First-principles data

rhombohedral HfNiSi$_4$ (R-3m) was studied in MACE-MPA-0 (machine-learned potential), where its incompressibility equals 110 GPa.
Within MACE-MPA-0 (machine-learned potential), orthorhombic Ag$_3$Cu$_3$Sn$_2$ (Pmm2) is found to have an incompressibility of 79 GPa.
Within MACE-MPA-0 (machine-learned potential), cubic Lu$_2$ZnS$_4$ (Fd-3m) (on the lattice of Lu2CdS4) is found to have an incompressibility of 47 GPa.
trigonal CsNaI$_2$ (P-3m1) was studied in PBE, where its incompressibility equals 11 GPa.
Within LDA, orthorhombic NbMoRuCo (Pmmm) is found to have an incompressibility of 280 GPa.
Within MACE-MPA-0 (machine-learned potential), AgCuAl2 (Pmm2) is found to have an incompressibility of 98 GPa.
Within LDA, body-centered cubic vanadium is found to have an incompressibility of 208 GPa. As measured, V (Im-3m) has a bulk modulus of 156 GPa (polycrystal, 298 K).
Within EDIP (force field), diamond cubic silicon is found to have an incompressibility of 100 GPa. Experimentally, it has a bulk modulus of 98.8 GPa (300 K).
In3GaAs3Sb (Pm) was studied in PET-OMAD-S (machine-learned potential), where its incompressibility equals 51 GPa.
Within PBEsol, B1 vanadium carbide is found to have an incompressibility of 329 GPa.
Sr4As2O (I4/mmm) was studied in MACE-MPA-0 (machine-learned potential), where its incompressibility equals 48 GPa.
Within PET-OMat-S (machine-learned potential), tetragonal In$_2$Al$_5$N$_7$ (I-4m2) is found to have an incompressibility of 168 GPa.
trigonal MnFe$_2$CoGe$_2$ (P3m1) was studied in MACE-MPA-0 (machine-learned potential), where its incompressibility equals 151 GPa.
Within SevenNet-l3i5 (machine-learned potential), monoclinic InGa$_3$N$_2$As$_2$ (Pm) is found to have an incompressibility of 65 GPa.
Within PET-OMAD-S (machine-learned potential), LaTaO4 (C2/c) is found to have an incompressibility of 129 GPa.
CsCl-type YZn was studied in PET-OMAD-S (machine-learned potential), where its incompressibility equals 59 GPa. In the lab, it shows a bulk modulus of 62 GPa.
Within MACE-MPA-0 (machine-learned potential), cubic TiAg (Pm-3m) (on the lattice of LuAg) is found to have an incompressibility of 21 GPa.
Within PET-OMat-S (machine-learned potential), tetragonal SrLiMnAs$_2$ (I-4m2) is found to have an incompressibility of 43 GPa.
Within PBEsol, rutile HfO2 (P42/mnm) is found to have an incompressibility of 222 GPa. When HfO2 (PbCl2 type, Pnma) is measured, the bulk modulus is 340 GPa.
fcc aluminum was studied in PBE+D3, where its incompressibility equals 84 GPa. Experimentally, Al (Fm-3m) has a bulk modulus of 72 GPa (fcc, isothermal).
rhombohedral NaAgO (R3m) was studied in MACE-MPA-0 (machine-learned potential), where its incompressibility equals 52 GPa.
Within PBE+D3(BJ), monoclinic LiAsBr$_4$ (C2/m) is found to have an incompressibility of 17 GPa.
tetragonal Li$_2$BiNbO$_6$ (P4/m) was studied in PBEsol, where its incompressibility equals 133 GPa.
Within PET-OMAD-S (machine-learned potential), NbW2CN2 (P-6m2) is found to have an incompressibility of 347 GPa.
Within LDA+U, cubic titanium orthosilicate (F-43m) is found to have an incompressibility of 115 GPa.
zinc blende gallium arsenide was studied in PET-OMAD-S (machine-learned potential), where its incompressibility equals 64 GPa. Experiment gives it a bulk modulus of 74.8 GPa (zincblende).
Within PBEsol, tetragonal ZrWC$_2$ (P4/mmm) is found to have an incompressibility of 309 GPa.
Within rev-vdW-DF2, rutile tungsten dioxide is found to have an incompressibility of 300 GPa.
Within r²SCAN+D3(BJ), rhombohedral La$_2$GeI$_2$ (R-3m) is found to have an incompressibility of 24 GPa.
monoclinic Li$_2$VAlO$_4$ (P2/m) was studied in SevenNet-0 (machine-learned potential), where its incompressibility equals 99 GPa.
Within PBEsol, cubic zinc telluride is found to have an incompressibility of 51 GPa. Experiment gives it a bulk modulus of 51 GPa.
bcc bismuth was studied in PBE, where its incompressibility equals 53 GPa. In the lab, Bi (R-3m) shows a bulk modulus of 31.3 GPa (293 K).